Calculated properties

According to r²SCAN+rVV10, Sn3MoO6 (P-1) has a V/N of 14.6 Å3/atom.
According to r²SCAN+rVV10, Mn2CrSbS6 (C2/c) has a V/N of 20.3 Å3/atom.
According to r²SCAN+rVV10, Ta3Bi5 (P4/mmm) has a V/N of 26.7 Å3/atom.
At the r²SCAN+rVV10 level, Zn2TeS (I-42d) shows a V/N of 23.4 Å3/atom.
According to DFT (PBEsol), Be19B2C9 (P63mc) has a V/N of 6.7 Å3/atom.
At the r²SCAN+rVV10 level, Sr5P2O2 (P42/mbc) shows a V/N of 24.1 Å3/atom.
At the HSEsol level, BaSb2Te4 (P21/c) shows a V/N of 35.0 Å3/atom.
At the DFT (r2SCAN) level, NiPd3Cu2 (P4/mmm) shows a V/N of 13.1 Å3/atom.
According to r²SCAN+rVV10, Al5As4P (P21) has a V/N of 22.2 Å3/atom.
According to r²SCAN+rVV10, BeTiSe3 (Cmcm) has a V/N of 21.8 Å3/atom.
At the DFT (r2SCAN) level, Zr2TaB2 (P4/mbm) (nonmagnetic calculation) shows a V/N of 14.3 Å3/atom.
According to r²SCAN+rVV10, CuGaMoO5 (Pca21) has a V/N of 11.0 Å3/atom.
Experimentally, NaBO2 (R-3c) has a volume of 11.08 Å³/atom (diffraction). At the DFT (r2SCAN) level, NaBO2 (sodium metaborate) (R-3c) shows a V/N of 10.7 Å3/atom.
At the DFT (r2SCAN) level, Zr4IrSi4 (C2/m) shows a V/N of 17.1 Å3/atom.
According to DFT (r2SCAN), NiTi2NbN5 (Cm) has a V/N of 10.6 Å3/atom.
At the r²SCAN+rVV10 level, BiMg3O5 (P1) shows a V/N of 12.3 Å3/atom.